Calculated properties

crystal, symmetry, method, volume [Å³ per atom], experimental value
Mo3WO8, "P-6m2, hexagonal", PET-OMAD-S+D3(BJ) (machine-learned potential), 11.2, -
MgAl, "Pmma, orthorhombic", r2SCAN, 18.8, -
Rb2Sn2O3, "R-3m, rhombohedral", PBEsol, 23.2, volume 23.07 Å³/atom (diffraction)
RuCoNi, "P3m1, trigonal", MACE-MPA-0 (machine-learned potential), 12.2, -